First-principles data

lithium hydrosulfide (space group Pmc2₁, orthorhombic) | DFT (r2SCAN) | calculated smallest direct gap: 4.018 eV
MnNi2Al (space group P4/mmm) | DFT (LDA) (remark: without LO-TO splitting) | top optical phonon: 358 cm⁻¹
AgCdF₃ (space group Pm3̄m, cubic) | RPA@r²SCAN | energy of formation: -1.68 eV per atom
C2H6Zn (space group P21/c) | r²SCAN+D3(BJ) (remark: doubtful: two programs disagree under rVV10) | volume: 9.3 Å³ per atom [measured: volume = 10.61 Å³/atom (150 K, diffraction)]
Ga7NP6 (space group I-4m2) | DFT (PBEsol) | mean electron mass: 0.14 electron masses
RuNi5Cu4 (space group P4/mmm) | PET-OMat-S (machine-learned potential) | energy of formation: 0.05 eV per atom
As₂BiLi₁₂P (space group Imm2, orthorhombic), uniaxial ε_[010] = -3.6%, ε⊥ = 0 | DFT (r2SCAN) | calculated band gap: 0.73 eV
SrCu2BiF8 (space group P-1) | SevenNet-l3i5 (machine-learned potential) | bulk modulus: 47 GPa
ZnWSe4 (space group Cc) | hybrid DFT (HSE06) | calculated band gap: 0.56 eV
In₃Ni₂ (space group P3̄m1, trigonal), [112̄0] axis strained uniaxially by +1.5% | DFT (r2SCAN) | density of states within about 0.2 eV of the Fermi level: 0.321 states/eV per atom | energy relative to the unstrained cell: 1.573 meV/atom | uniaxial stress, positive in tension: 1.876 GPa
GeSSe (space group P4/mbm, tetragonal) | DFT (PBEsol) | density of states within about 0.4 eV of the Fermi level: 0.156 states/eV per atom
V2Co4PtGeSi4 (space group I4mm), at 10 GPa | SOGGA | density of states within about 0.4 eV of the Fermi level: 0.688 states/eV per atom | spin polarisation near the Fermi level: 7.54 % | largest spin moment on one atom: 0.395 μB
CdSeSnTe (space group P4/mmm, tetragonal) | DFT (r2SCAN) | density of states within about 0.2 eV of the Fermi level: 0.156 states/eV per atom | mean Fermi velocity: 7.943 10⁵ m/s
C₆H₅I₂N (space group P2₁2₁2₁, orthorhombic), (010) in-plane biaxial strain of -1% | r²SCAN+D3(BJ) (remark: doubtful) | mean electron mass: 2.14 electron masses
Mg₂PdSr (space group Cmcm, orthorhombic) | DFT (PBEsol) | energy of formation: -0.43 eV per atom
NO₂Ti₃ (space group P3̄m1, trigonal) | DFT (PBEsol) | energy of formation: -2.36 eV per atom
NSnTi₂ (space group P6₃/mmc, hexagonal), (0001) in-plane biaxial strain of +2% | N12 | density of states within about 0.2 eV of the Fermi level: 0.701 states/eV per atom | energy relative to the unstrained cell: 9.418 meV/atom | mean in-plane stress, positive in tension: 5.723 GPa
Mg₄SSe₂Te (space group I4̄2m, tetragonal) | PET-OMat-S (machine-learned potential) | elastic constant C44: 21.37 GPa | Poisson's ratio (Hill average): 0.351 | longitudinal speed of sound in a polycrystal: 4.589 km/s | transverse speed of sound in a polycrystal: 2.199 km/s | elastic Debye temperature: 243.6 K
AlCu₂Ti (space group P6₃/mmc, hexagonal), (0001) in-plane biaxial strain of +1.5% | DFT (r2SCAN) | volume: 14.2 Å³ per atom [measured: unstrained AlCu2Ti (Fm-3m): volume = 13.66 Å³/atom (diffraction)]
kesterite-type Cu₂HgSe₄Sn | SCAN0 | calculated smallest direct gap: 0.897 eV [measured: Cu2HgSe4Sn (stannite, I-42m): band gap = 0.17 eV (300 K, direct)]
Cd₂SSe₃Sn (space group Cm, monoclinic), [001] axis strained uniaxially by +2.4% | hybrid DFT (HSE06) | calculated smallest direct gap: 2.169 eV | hole mass (harmonic mean over directions): 0.466 m_e | energy relative to the unstrained cell: 1.549 meV/atom | uniaxial stress, positive in tension: 0.856 GPa
Fe5CoNi6 (space group Immm) | DFT (PBEsol) | energy of formation: -0.05 eV per atom
Co₅Ti (space group F4̄3m, cubic), (001) in-plane biaxial strain of +2.25% | DFT (LDA) | volume: 11.2 Å³ per atom
CaSnTe2 (space group P4/mmm) | PET-MAD-S 1.6 (machine-learned potential) | volume: 32.4 Å³ per atom
Pt2Pd3Ni3 (space group Pmmm) | DFT (PBEsol) | lowest optical phonon at the zone centre (negative if imaginary): 90.11 cm⁻¹
AlCo₆Sn₅ (space group Cmmm, orthorhombic), (010) in-plane biaxial strain of +2.4% | hybrid DFT (HSE06) | net moment: 0.48 μB per atom
Sr2HfSbO6 (space group P21/c) | DFT (r2SCAN) | reflectance at 589 nm: 9.020 % | refractive index at 589 nm: 1.858 | extinction coefficient at 589 nm: 0.020 | refractive index at 193 nm: 2.932 | extinction coefficient at 193 nm: 0.566
C₄Ge₂Pb₃Sn₃ (space group Pmm2, orthorhombic), [100] axis strained uniaxially by -2% | WC | density of states within about 0.4 eV of the Fermi level: 0.161 states/eV per atom
Au₅Cr₃ (space group Cmmm, orthorhombic) | DFT (r2SCAN) (remark: not the ground state) | density of states within about 0.2 eV of the Fermi level: 0.447 states/eV per atom | spin polarisation near the Fermi level: 26.84 % | largest spin moment on one atom: 3.977 μB
AsGa₂P (space group P3m1, trigonal) | HSEsol | calculated band gap: 1.55 eV [measured: GaP0.5As0.5 (alloy, F-43m): band gap = 2.05 eV]
Cd₂Pb₂SSe₃ (space group P3m1, trigonal) | DFT (PBEsol) | density: 5.989 g/cm³ | mean distance to the nearest neighbour: 2.704 Å | lattice constant a: 4.275 Å | lattice constant c: 15.91 Å | mean distance from the Pb site to its 4 nearest neighbours: 2.910 Å
Co2Pd3Pt4 (space group C2/m) | EAM (force field) | volume: 14.0 Å³ per atom